Simulation summary

Within r2SCAN, NbO5V (Ama2) ((001) plane strained biaxially by +2.4%) is found to have a lowest optical phonon frequency at Γ (imaginary shown as negative) of 33.54 1/cm, an average electronic part of the relative permittivity of 3.426 and a zero-frequency electronic refractive index (directional average) of 1.851. Within r2SCAN, AlAsCdTe (R3m) is found to have a volumetric mass density of 5.028 g/cm³, an avg. NN distance rNN of 2.581 Å, an a of 4.237 Å, a c of 21.79 Å and a mean As-site bond distance (CN = 4) of 2.554 Å. Within MGGAC, ordered In0.2Ga0.4Al0.4As (I-4m2) is found to have an effective mass of electrons of 0.19 mₑ. Within LAK, L12 CrPt3 (Pm-3m) ((001) plane strained biaxially by -0.75%) is found to have an atomic volume of 15.3 Å3/atom. As measured, unstrained CrPt3 (Pm-3m) has a volume of 14.52 Å³/atom (diffraction).